Computed values

crystal, symmetry, case, experimental value, method, remark, result
LaZn2AlGe, No. 44, -, -, LDA, -, mean density of states in a window of roughly ±0.2 eV centred on EF 0.323 states/eV per atom
Ti3NbC2N2, Pmm2, -, -, r2SCAN-L, -, net spin moment 0.2 μB per atom
Ti8Fe3Ni, No. 89, -, -, PBEsol, -, calculated energy gap 0.0 eV
Tl3H2Cl, No. 71, at 1.5 gigapascals, -, LDA, -, calculated energy gap 0.0 eV
VNbSiGe, Pmm2, -, -, HSE03, -, lowest optical phonon frequency at Γ (imaginary shown as negative) 152.1 cm⁻¹
Cs3AuBr2, Immm, -, -, r²SCAN, -, cell parameter a 5.158 Å; cell length b 7.301 Å; length of lattice vector c 15.53 Å; density 4.291 g/cm^3; average nearest-neighbour interatomic distance 3.651 Å; average nearest-neighbor distance around Cs (CN = 6) 3.652 Å
Pd2Cu2InSn, No. 107, (110) in-plane biaxial strain of +0.8%, -, r²SCAN, without LO-TO splitting, highest Γ-point phonon frequency 199 cm⁻¹
BaLi2AlS4, No. 23, lattice fixed to that of BaAg2AlS4, -, HSE06, -, calculated energy gap 0.0 eV
α-Bi2SeO5, -, (100) in-plane biaxial strain of +0.8%, "unstrained Bi2SeO5 (Aem2): volume = 15.91 Å³/atom (293 K, diffraction)", rVV10, -, volume 17 Å³ per atom
B5N2PAs2, No. 8, -, -, PET-OMat-S (machine-learned potential), without LO-TO splitting, highest Γ-point phonon frequency 886 cm⁻¹
cubic potassium tantalate, -, sheared by +2.4% between the [001] and [110] axes, -, SCAN, -, strain-induced change in total energy 2.503 meV per atom; shearing stress (τ) 2.628 GPa
Pt2GeSi, Fm-3m, -, -, HSE06, -, calculated energy gap 0.0 eV
BaSrSeSO8, No. 156, (10-10) in-plane biaxial strain of +1%, -, HSE06, -, calculated minimum direct band gap 6.166 eV
NaLuTe2, No. 166, -, -, r²SCAN, -, "mean phonon thermal conductivity κph at a temperature of 300 K 2.104 W/m-K; in-plane (⊥ c) lattice thermal conductivity at 300 K 2.623 W/m-K; c-axis κ_lat at 300 K 1.066 W/m-K; isotopically pure lattice thermal conductivity κ_pure at 300 K, averaged over x, y and z 2.127 W/m-K"
Cs3KH4O4, No. 1, -, -, PBEsol, without LO-TO splitting, highest Γ-point phonon frequency 3331 cm⁻¹
cadmium telluride (CdTe), No. 136, -, "CdTe (F-43m): formation enthalpy = -102 kJ/mol, or -0.528 eV/atom (293 K)", HSE06, -, formation energy -0.6 eV atom⁻¹
CoNi5, No. 123, "uniaxial strain ∥ [110]: +1.6%, transverse dimensions constant", -, MACE-MPA-0 (machine-learned potential), -, "strain-induced change in total energy 2.481 meV per atom; σ (uniaxial, tension positive) 4.466 GPa"
Al3N2As, P3m1, on the lattice of Al3N2P, -, PBEsol, -, lowest optical phonon frequency at Γ (imaginary shown as negative) 38.25 cm⁻¹
CsLaS2, R-3m, -, -, PBEsol, -, volume 32 Å³ per atom
YbIn2Sb2, P-3m1, -, -, PBEsol, without LO-TO splitting, highest Γ-point phonon frequency 130 cm⁻¹
HfCoGe2, P4/nmm, +3% biaxial strain in the (110) plane, -, HSE06, -, calculated energy gap 0.0 eV
Al2GeS, No. 122, -, -, DD-PBE0, -, calculated minimum direct band gap 2.097 eV
PdSbAs, No. 31, -, -, r²SCAN, -, volume 21 Å³ per atom
HfRe, No. 221, -, -, PBEsol, -, mean density of states in a window of roughly ±0.2 eV centred on EF 0.701 states/eV per atom; average Fermi velocity 7.002 10⁵ m/s; G_VRH 86.76 GPa; Hill Young's modulus EH 230.3 GPa; elastic stiffness constant C11 346.6 GPa; elastic stiffness constant C12 160.0 GPa
Hf2ZrAgN, No. 123, -, -, r2SCAN+SOC, -, calculated energy gap 0.0 eV
Y6C3Se2S, No. 12, at 4.5 gigapascals, -, PBEsol, -, volume 18 Å³ per atom
Ga4P2BiSb, No. 115, -, -, PBEsol, without LO-TO splitting, highest Γ-point phonon frequency 329 cm⁻¹
CuAuIn4, P4/mmm, -, -, r²SCAN, -, c-axis resistivity scaling figure of merit (ρ0λ) 11.28 10⁻¹⁶ Ω m²
Au2Ga2P2SbAs, No. 3, -, -, N12, -, volume 23 Å³ per atom
NaIn2GaBr4, No. 10, -, -, r²SCAN, -, hole effective mass (harmonic mean over directions) 0.300 m_e
Nb2RuCo, No. 123, -, -, PBEsol, without LO-TO splitting, highest Γ-point phonon frequency 254 cm⁻¹
Au3Ag, Pmm2, at 4.5 GPa, -, HSE06, without LO-TO splitting, highest Γ-point phonon frequency 164 cm⁻¹